First-principles data

[PBEsol+SOC] monoclinic wolframite-type CuO4W (space group P2/c) (remark: not the ground state): density of states within about 0.4 eV of the Fermi level = 0.290 states/eV per atom, largest spin moment on one atom = 0.587 μB, largest orbital moment on one atom, in size = 0.049 μB [observed: CuO4W (triclinic cuproscheelite, P-1): ordered moment 0.67 μB (for Cu)]
[PBEsol] Mn3P (space group I-4): density of states within about 0.4 eV of the Fermi level = 1.166 states/eV per atom, spin polarisation near the Fermi level = -1.56 %, largest spin moment on one atom = 0.791 μB
[r2SCAN] triclinic Co3Ni4RuSi4 (space group P-1), (100)-plane biaxial strain: -1%: density of states within about 0.4 eV of the Fermi level = 0.749 states/eV per atom, energy relative to the unstrained cell = 2.344 meV/atom, mean in-plane stress, positive in tension = -3.488 GPa
[WC] tetragonal Al6CoPtRu4 (space group P4/mmm): density of states within about 0.4 eV of the Fermi level = 0.608 states/eV per atom
[LDA] Ti2V2Si4As3P (space group I4mm): density of states within about 0.4 eV of the Fermi level = 0.363 states/eV per atom
[r2SCAN] rhombohedral Mo7Rh6 (space group R-3m): density of states within about 0.4 eV of the Fermi level = 0.859 states/eV per atom
[MS-PBEl] monoclinic Al8Pd3Pt3 (space group P2/m): density of states within about 0.4 eV of the Fermi level = 0.268 states/eV per atom
[PBEsol+SOC] tetragonal Al3Mn (space group P42/mnm), +1.6% biaxial (001) strain at constant perpendicular cell length: density of states within about 0.4 eV of the Fermi level = 0.384 states/eV per atom, largest spin moment on one atom = 0.992 μB, largest orbital moment on one atom, in size = 0.015 μB
[PBEsol] tetragonal BiNb4Sb3Si4 (space group I4mm): density of states within about 0.4 eV of the Fermi level = 0.236 states/eV per atom
[optB86b-vdW+SOC] monoclinic Au2Co2O6Te (space group C2/m), (010)-plane biaxial strain: +3%: density of states within about 0.4 eV of the Fermi level = 0.560 states/eV per atom, largest spin moment on one atom = 2.528 μB, largest orbital moment on one atom, in size = 0.212 μB
[HSE06] IrGe4 (space group P3121), +2% uniaxial strain along [11-20], other dimensions held: density of states within about 0.4 eV of the Fermi level = 0.155 states/eV per atom, energy relative to the unstrained cell = 4.359 meV/atom, uniaxial stress, positive in tension = 3.981 GPa
[r²SCAN-L] orthorhombic CoGe2IrTa2 (space group Pmc21), +2.4% biaxial (100) strain at constant perpendicular cell length (remark: doubtful: the average over energy may be far from the value at the Fermi level itself, and can even change the other way): density of states within about 0.4 eV of the Fermi level = 0.459 states/eV per atom